DFT results

[BLYP] PbFCl-type SrClF: incompressibility = 43 GPa; vs experimental value: bulk modulus 53.7 GPa
[rev-vdW-DF2, Reuss's bound, as under hydrostatic pressure] paraelectric SbSI: incompressibility = 19 GPa
[vdW-DF2, Reuss's bound, as under hydrostatic pressure] Li2B4O7 (I4_1cd): incompressibility = 38 GPa
[rev-vdW-DF2] Li2GeO3 (Cmc21): incompressibility = 72 GPa
[RPBE, Reuss's bound, as under hydrostatic pressure] NiSO4·H2O (C2/c): incompressibility = 48 GPa; vs experimental value: bulk modulus 60 GPa (monoclinic kieserite type (alpha), high-pressure crystallography)
[BEEF-vdW] spinel MnFe2O4 (Fd-3m): incompressibility = 143 GPa; vs experimental value: bulk modulus 185 GPa (spinel)
[vdW-DF2] fcc Ir (Fm-3m): incompressibility = 263 GPa; vs experimental value: bulk modulus 358 GPa (fcc)
[r2SCANh] KTaO3 (Pm-3m): incompressibility = 216 GPa; vs experimental value: bulk modulus 230 GPa
[PBE0] K2Ca(CO3)2 (R-3m): incompressibility = 45 GPa; vs experimental value: bulk modulus 48.8 GPa (single crystal, 298 K, single-crystal synchrotron XRD in helium to 6 GPa)
[rev-vdW-DF2] skutterudite IrAs3: incompressibility = 133 GPa; vs experimental value: bulk modulus 150 GPa (skutterudite)
[r2SCANh] cubic RbBH4 (F-43m): incompressibility = 14 GPa; vs experimental value: RbBH4 (Fm-3m): bulk modulus 14.5 GPa
[GGA-PBE] wulfenite (PbMoO4) (I4_1/a): incompressibility = 65 GPa; vs experimental value: bulk modulus 67 GPa (scheelite, high-pressure powder x-ray diffraction)
[optB86b-vdW] Ba (Im-3m): incompressibility = 10 GPa; vs experimental value: bulk modulus 9.3 GPa (quoted experiment)
[PBE+D3] orthorhombic SnSe (Pnma): incompressibility = 35 GPa; vs experimental value: bulk modulus 39.8 GPa (GeS-type orthorhombic (Phase I), powder, 300 K, EOS fit to synchrotron XRD P-V data)
[vdW-DF3-opt2] zinc-blende HgSe (F-43m): incompressibility = 47 GPa; vs experimental value: bulk modulus 53.8 GPa
[AM05] ZnSO4·7H2O (P212121): incompressibility = 25 GPa
[BEEF-vdW, Reuss's bound, as under hydrostatic pressure] Ca2CuO3 (Immm): incompressibility = 100 GPa
[HSE] wolframite InTaO4 (P2/c): incompressibility = 192 GPa; vs experimental value: bulk modulus 179 GPa (powder, X-ray diffraction under pressure)
[rev-vdW-DF2] rocksalt KCl (Fm-3m): incompressibility = 19 GPa; vs experimental value: bulk modulus 17.5 GPa (rocksalt, 298 K, isothermal, from compiled compressibilities)
[LAK] Mn2Al3Si3O11(OH)3 (P2_1/m): incompressibility = 145 GPa
[r2SCAN+rVV10, Reuss's bound, as under hydrostatic pressure] O3-LiCoO2: incompressibility = 162 GPa; vs experimental value: bulk modulus 149 GPa
[optB86b-vdW, Reuss's bound, as under hydrostatic pressure] gray antimony (Sb): incompressibility = 37 GPa; vs experimental value: bulk modulus 42 GPa (298 K)
[r2SCANh] CuMnO2 (C2/m): incompressibility = 133 GPa; vs experimental value: bulk modulus 116 GPa (monoclinic distorted delafossite, powder, synchrotron XRD in diamond anvil cell)
[vdW-DF3-opt2] body-centered tetragonal In: incompressibility = 39 GPa; vs experimental value: bulk modulus 41.1 GPa (300 K)
[PBE+D3] half-Heusler TiCoSb: incompressibility = 156 GPa
[r2SCAN+D3] orthorhombic Cr3C2: incompressibility = 245 GPa; vs experimental value: bulk modulus 319 GPa (polycrystal, ultrasonic interferometry)
[vdW-DF-cx] Bi12SiO20 (I23): incompressibility = 66 GPa; vs experimental value: bulk modulus 63 GPa (powder, synchrotron X-ray diffraction under pressure)
[revTPSS] gamma-CuBr (F-43m): incompressibility = 48 GPa; vs experimental value: bulk modulus 39 GPa (zincblende)
[HSE] Tl3AsSe3 (R3m): incompressibility = 14 GPa
[HSE06+D3] antifluorite Mg2Ge (Fm-3m): incompressibility = 61 GPa; vs experimental value: bulk modulus 54.6 GPa (Voigt average from measured stiffnesses)
[r2SCAN, Reuss's bound, as under hydrostatic pressure] ReB4 (P6_3/mmc): incompressibility = 312 GPa
[BEEF-vdW, Reuss's bound, as under hydrostatic pressure] NaCaB5O6(OH)6·5H2O (P-1): incompressibility = 25 GPa